In the lab, KLiTe (P4/nmm) shows a volume of 30.12 Å³/atom (diffraction).
Q: What does DFT (r2SCAN) give for KLiTe (space group P4/nmm)?
A: The mean atomic volume is 30 A^3/atom.